Compound	Space group	System	measured	Theory	Result
CdGaSSb	R3m	-	-	r²SCAN	bulk modulus 55 GPa
BClN2Sr2	Pnma	-	-	r²SCAN	electronic permittivity by r2SCAN 3.36
CuMg2InSe4	I-42m	-	-	r2SCAN+rVV10	bulk modulus 57 GPa
chalcopyrite silver aluminum telluride	-	(110) surface plane	-	r2SCAN+rVV10	ionization potential 5.63 eV
Cd5Te4Se	I-4	(310) surface	-	r2SCAN+rVV10	surface energy 0.48 J/m²
2H delafossite cuprous chromite	-	-	-	r2SCAN+U	shear modulus 57 GPa; Young's modulus 155 GPa
AlC2Cr4Ge	P-6m2	double counting: fixed, bands: r2scan, kelvin: 600	-	r2SCAN+DMFT at 600 K with a fixed double counting, paramagnetic	paramagnet's gap by DMFT 0.0 eV
LiO6ScSi2 pyroxene	C2/c	-	volume = 11.02 Å³/atom (diffraction)	r²SCAN	volume 11.0 Å³ per atom
InMg3N	Pm-3m	(310) surface plane	-	r²SCAN	surface energy 0.96 J/m²
MgV2O4	I41/a	-	MgV2O4 (tetragonally distorted spinel, I-4m2): ordered moment = 0.47 μB (for V, neutron diffraction)	r2SCAN+U	largest atomic moment 1.51 μB; magnetisation 0.00 T; lead of parallel spins over the best other order -24 meV per magnetic atom
CuPt2Zr	Pmmn	-	-	r²SCAN	energy of formation -0.90 eV per atom
N4Sc3Ta	Cmmm	-	-	r2SCAN+DMFT at 600 K, paramagnetic	mass enhancement by DMFT 1.03; electronic heat capacity coefficient γ by DMFT, per formula unit 4.1 mJ/(mol K²); instantaneous local moment by DMFT 1.506 μB; lasting local moment by DMFT 0.06 μB; paramagnet's gap by DMFT 0.0 eV